Simulation summary

## cubic Al₃RhN [No. 221]
GGA-PBEsol results
volume: 12.2 Å3/atom

## tetragonal Ca₂ScVO₆ [No. 87], -2% biaxial strain in the (001) plane
SevenNet-0 (machine-learned potential) results
volume: 11.5 Å3/atom

## cubic double perovskite cesium silver antimony iodide
r²SCAN results
volume: 43.5 Å3/atom

## monoclinic TaNbO₅ [No. 10]
GGA-PBE results
volume: 17.8 Å3/atom

## SnGeSb4Te8 [Cm], -0.5% biaxial strain in the (100) plane
PET-OMAD-S+D3(BJ) (machine-learned potential) results
volume: 28.8 Å3/atom

## rhombohedral Li₈HfO₆ [No. 148], -1.5% biaxial strain in the (0001) plane
GGA-PBEsol results
volume: 8.5 Å3/atom

## cubic CsTlF₃ [No. 225], +2% biaxial strain in the (001) plane
PET-MAD-S 1.6 (machine-learned potential) results
volume: 22.6 Å3/atom

## trigonal GaAlAsSb [No. 156]
LDA results
volume: 25.1 Å3/atom

## L12 CrPt₃ [No. 221]
optB88-vdW results
volume: 15.1 Å3/atom
measured: volume 14.52 Å³/atom (diffraction)

## orthorhombic LaTiNS₂ [No. 24]
MACE-MPA-0 (machine-learned potential) results
volume: 18.2 Å3/atom

## rhombohedral PdAu [No. 166], +2.25% biaxial strain in the (0001) plane
EAM (force field) results
volume: 16.2 Å3/atom

## hexagonal Ni₆MoSi₆ [No. 191], +2.4% biaxial strain in the (0001) plane
GFN1-xTB (tight binding) results
volume: 14.1 Å3/atom

## Fe3Co4 [R-3m], +1.6% uniaxial strain along [11-20]
LDA results
volume: 9.7 Å3/atom

## klockmannite CuSe [P63/mmc]
LDA results
volume: 19.1 Å3/atom
measured: volume 19.31 Å³/atom (diffraction)

## orthorhombic PdAu₇ [No. 65]
WC results
volume: 17.0 Å3/atom

## monoclinic PtPdSe₂S₂ [No. 14]
GGA-PBEsol results
volume: 20.9 Å3/atom

## monoclinic Si₅GeN₈ [No. 6], +2.4% uniaxial strain along [010]
PET-MAD-S 1.6 (machine-learned potential) results
volume: 10.9 Å3/atom

## BiSbSeTe2 [R3m]
MACE-MPA-0+D3(BJ) (machine-learned potential) results
volume: 31.0 Å3/atom

## 1T-palladium ditelluride
RPBE results
volume: 26.3 Å3/atom
measured: volume 23.90 Å³/atom (113 K, diffraction)

## orthorhombic SnSi₃Ge₄ [No. 24]
PET-MAD-S 1.6 (machine-learned potential) results
volume: 23.0 Å3/atom

## NiCdInZn [P4mm]
GGA-PBEsol results
volume: 16.4 Å3/atom

## rhombohedral GaAlP₂ [No. 160], -3% uniaxial strain along [1-100]
GGA-PBE results
volume: 20.5 Å3/atom

## MgBi2SnO6 [Cm], at 7.5 GPa
GGA-PBE results
volume: 13.3 Å3/atom

## hexagonal Ba₂CuTe₃ [No. 174], at 8 GPa
GGA-PBE results
volume: 35.2 Å3/atom